Calculated properties

Crystal  Space group  Method  Result  experiment
chalcostibite copper antimony disulphide  -  HSE  theoretical least direct gap 1.60 eV; theoretical band gap with spin-orbit coupling 1.56 eV  smallest direct gap = 1.45 eV (powder, diffuse reflectance), optical gap = 1.5 eV (surface oxidised to antimony oxide, optical measurements)
Ca1 O6 Pb2 Te1  R$\bar{3}$  r²SCAN  density 7.84 g/cm³; energy above competing phases 6 meV/atom; cohesive energy 4.43 eV/atom  Ca1 O6 Pb2 Te1 (monoclinic): density = 7.888 g/cm³ (X-ray density)
Na1 O3 Rb1 Ti1  Cmcm  r²SCAN+rVV10  formation energy -2.71 eV per atom  -
Ag3CrClO4  P4/nmm  GGA-PBE  formation energy -0.94 eV per atom  -